[PBE0] alpha-V2O5 (Pmmn), on the r2SCAN+rVV10 structure: computed band gap = 4.02 eV [experiment: optical gap = 2.38 eV (orthorhombic layered (Pmmn), optical reflectance)]
[HSE06] Mg2Pb (Fm-3m), on the r2SCAN structure: computed band gap = 0.17 eV
[r2SCAN0] monoclinic Cs2Hg3I8 (Cm): computed band gap = 3.66 eV
[mTASK] omeiite (OsAs2), at the r²SCAN equilibrium geometry: computed band gap = 0.95 eV [experiment: band gap = 0.9 eV (powder, 300 K, optical reflectance)]
[HSE06] melilite-type Sr2CdGe2OS6, at the r²SCAN equilibrium geometry: computed band gap = 3.58 eV [experiment: band gap = 3.13 eV (powder, 295 K, diffuse reflectance)]
[PBEsol] monoclinic CuHg(SeO3)2 (P21/c): computed band gap = 0.83 eV
[r2SCANh] half-Heusler ErPdBi (remark: 4f levels left out): computed band gap = 0.28 eV
[HSE06] Rb3Ta2AsS11 (Cc): computed band gap = 2.85 eV [experiment: optical gap = 2.21 eV (powder, electronic absorption spectroscopy)]
[HSE06] wurtzite CdSe (P63mc), on the r2SCAN+rVV10 structure: computed band gap = 1.58 eV [experiment: band gap = 1.7 eV (300 K)]
[BEEF-vdW] trigonal rubidium iron molybdate (RbFeMo2O8) (P-3m1): computed band gap = 1.37 eV
[vdW-DF-cx] orthorhombic bismuth selenoiodide (BiSeI) (Pnma): computed band gap = 1.40 eV [experiment: optical gap = 1.3 eV (light polarised E parallel to c)]
[r2SCAN+D4] monoclinic TlAsSe2 (P21/c): computed band gap = 1.28 eV
[HSE06] rock-salt YN (Fm-3m): computed band gap = 1.08 eV [experiment: band gap = 1.5 eV]
[HSE06 with spin-orbit coupling] ilmenite NaBiO3 (R-3), on the r2SCAN structure: computed band gap = 2.67 eV [experiment: optical gap = 2.6 eV (at an unstated temperature)]
[B3LYP] sillenite bismuth silicon oxide: computed band gap = 4.05 eV [experiment: band gap = 3.4 eV (80 K, photocurrent excitation)]
[HISS] tetragonal bismuth oxyselenide (Bi2O2Se) (I4/mmm), at the r²SCAN equilibrium geometry: computed band gap = 1.44 eV
[HSE06+D3] CsSc(SeO3)2 (Pnma): computed band gap = 5.87 eV [experiment: optical gap = 5.2 eV (298 K, UV-vis diffuse reflectance)]
[evGW0] lorándite TlAsS2, structure relaxed with r2SCAN+rVV10: computed band gap = 2.62 eV [experiment: band gap = 2.25 eV (lorandite, single crystal, polarized optical spectroscopy)]
[B3LYP] orthorhombic neodymium gallate (remark: 4f levels left out): computed band gap = 5.47 eV [experiment: band gap = 3.8 eV (single crystal)]
[PBE0] orthorhombic Cs2Sb (Pnma), structure relaxed with r2SCAN+rVV10: computed band gap = 1.50 eV
[G0W0 from HSE06] Bi12TiO20 (I23), on the r2SCAN structure: computed band gap = 4.03 eV [experiment: band gap = 3.1 eV (sillenite, single crystal)]
[r2SCAN+rVV10] tetragonal thallium indium ditelluride (I4/mcm): computed band gap = 0.71 eV [experiment: band gap = 0.86 eV (indirect)]
[r2SCAN+D4] α-arsenic telluride (C2/m): computed band gap = 0.54 eV [experiment: band gap = 0.46 eV (alpha, monoclinic)]
[r2SCAN+U] alpha-ferric oxide: computed band gap = 2.44 eV [experiment: band gap = 2.2 eV (α, pure)]
[PBE0] B1 lead selenide: computed band gap = 1.32 eV [experiment: band gap = 0.27 eV (cubic, 300 K)]
[HISS] rhombohedral LiBaB9O15 (R-3c), at the r²SCAN equilibrium geometry: computed band gap = 8.33 eV
[r2SCAN0] monoclinic CsSbS2 (P21/c): computed band gap = 3.52 eV
[HSE06] rock-salt CaSe (Fm-3m): computed band gap = 3.02 eV [experiment: band gap = 3.85 eV]
[r2SCAN0] α-alane (aluminum hydride): computed band gap = 4.81 eV [experiment: optical gap = 3.72 eV (powder, UV-vis diffuse reflectance absorption edge)]
[HSE06] tetragonal Tl2TeBr6 (P4/mnc): computed band gap = 2.83 eV [experiment: optical gap = 2.06 eV (optical)]
[r2SCAN+D3] β-gallium(II) sulfide (P63/mmc): computed band gap = 1.90 eV [experiment: band gap = 2.5 eV]
[HSE06] SrGeO3 (Pm-3m): computed band gap = 2.08 eV [experiment: band gap = 2.7 eV (cubic perovskite)]